Calculations on the neutral arsenic vacancy (site 4 of 8) in As4P [Cm] (simulation box of 30 atoms) with PBE+D3(BJ) yield a density of electronic states g(E) within roughly 0.4 eV on either side of the Fermi level of 0.270 states/eV per atom. With GGA-PBE, we obtain for Ti substituting for W in WMn2Sn [Fm-3m] (25% Ti) (remark: doubtful) a density of electronic states g(E) within roughly 0.4 eV on either side of the Fermi level of 0.643 states/eV per atom and a spin polarization P close to the Fermi level of -30.70 %. Calculations on a substitutional hafnium impurity at the titanium site in Zr3TiN4 [Pm-3m] (1 in every 4 substituted) with GGA-PBE yield a density of electronic states g(E) within roughly 0.4 eV on either side of the Fermi level of 0.362 states/eV per atom. With GGA-PBE, we obtain for neutral antisite tin on the silver sublattice in Li2AgSn [Fm-3m] (simulation box of 32 atoms) a density of electronic states g(E) within roughly 0.4 eV on either side of the Fermi level of 0.338 states/eV per atom. Calculations on a substitutional hafnium impurity at the iridium site in rutile IrO2 (1 in every 8 substituted) with GGA-PBE yield a density of electronic states g(E) within roughly 0.4 eV on either side of the Fermi level of 0.454 states/eV per atom. With MS2, we obtain for Co3Ag3Cu3In2Pd [P3m1] a density of electronic states g(E) within roughly 0.4 eV on either side of the Fermi level of 0.461 states/eV per atom, a spin polarization P close to the Fermi level of -28.20 % and a largest local spin magnetic moment μ_spin of 1.844 μ_B. With r²SCAN, we obtain for LuPdIn [P-62m] a density of electronic states g(E) within roughly 0.4 eV on either side of the Fermi level of 0.529 states/eV per atom. With optB88-vdW, we obtain for Hf4TiC2N3 [Cm] a density of electronic states g(E) within roughly 0.4 eV on either side of the Fermi level of 0.257 states/eV per atom. Calculations on hcp Zr with r²SCAN yield a density of electronic states g(E) within roughly 0.4 eV on either side of the Fermi level of 1.041 states/eV per atom. With r²SCAN, we obtain for TaSiC2 [P3m1] (remark: doubtful) a density of electronic states g(E) within roughly 0.4 eV on either side of the Fermi level of 0.165 states/eV per atom. With GGA-PBEsol, we obtain for the neutral tantalum vacancy (site 2 of 4) in Ta5NbN6 [P-6] (simulation box of 36 atoms) a density of electronic states g(E) within roughly 0.4 eV on either side of the Fermi level of 0.199 states/eV per atom. Calculations on Ti4BNS2 [P-3m1] with WC yield a density of electronic states g(E) within roughly 0.4 eV on either side of the Fermi level of 0.297 states/eV per atom. With GGA-PBEsol, we obtain for a neutral oxygen interstitial in CuO [P42/mmc] (simulation box of 32 atoms) a density of electronic states g(E) within roughly 0.4 eV on either side of the Fermi level of 0.511 states/eV per atom. With GGA-PBEsol, we obtain for the neutral tantalum vacancy in AlTaCSi [R3m] (simulation box of 28 atoms) a density of electronic states g(E) within roughly 0.4 eV on either side of the Fermi level of 0.291 states/eV per atom. Calculations on 2H-BaCoO3 [P63/mmc] with AM05 yield a density of electronic states g(E) within roughly 0.4 eV on either side of the Fermi level of 0.457 states/eV per atom, a spin polarization P close to the Fermi level of -67.65 % and a largest local spin magnetic moment μ_spin of 0.777 μ_B. Measurements on it find an ordered moment of 0.53 μB (for Co, by neutron diffraction, on a powder). With GGA-PBEsol, we obtain for Ru2HgSi [P4/mmm] a density of electronic states g(E) within roughly 0.4 eV on either side of the Fermi level of 0.871 states/eV per atom. With GGA-PBE, we obtain for carbon at a substitutional site in Ni (1 in every 27 substituted) a density of electronic states g(E) within roughly 0.4 eV on either side of the Fermi level of 1.474 states/eV per atom, a spin polarization P close to the Fermi level of -60.42 %, a total magnetization of the cell of 14.05 μ_B and a largest local spin magnetic moment μ_spin of 0.688 μ_B. Calculations on neutral antisite tungsten on the titanium sublattice (site 1 of 2) in NbWTi2O8 [Cm] (simulation box of 36 atoms) with GGA-PBEsol yield a density of electronic states g(E) within roughly 0.4 eV on either side of the Fermi level of 0.271 states/eV per atom. Calculations on Zn substituting for Al in TiTaAlC [P-3m1] (1 in 8) with GGA-PBE yield a density of electronic states g(E) within roughly 0.4 eV on either side of the Fermi level of 0.349 states/eV per atom. With r²SCAN, we obtain for the neutral carbon vacancy in Zr2CSn MAX phase [P63/mmc] (simulation box of 32 atoms) a density of electronic states g(E) within roughly 0.4 eV on either side of the Fermi level of 0.436 states/eV per atom. With GGA-PBE, we obtain for G-phase Ti6Ni16Ge7 a density of electronic states g(E) within roughly 0.4 eV on either side of the Fermi level of 0.714 states/eV per atom. With GGA-PBEsol, we obtain for a substitutional palladium impurity at the iridium site in LiIrGa2 [I4/mmm] (25% Pd doping, +1.5% biaxial strain in the (001) plane) a density of electronic states g(E) within roughly 0.4 eV on either side of the Fermi level of 0.366 states/eV per atom. With GGA-PBE, we obtain for In2GaSb3 [P3m1] (remark: doubtful) a density of electronic states g(E) within roughly 0.4 eV on either side of the Fermi level of 0.066 states/eV per atom. Calculations on neutral antisite copper on the silver sublattice (site 2 of 2) in Ag2Cu3Se4 [P-43m] (simulation box of 36 atoms) with GGA-PBEsol yield a density of electronic states g(E) within roughly 0.4 eV on either side of the Fermi level of 0.636 states/eV per atom.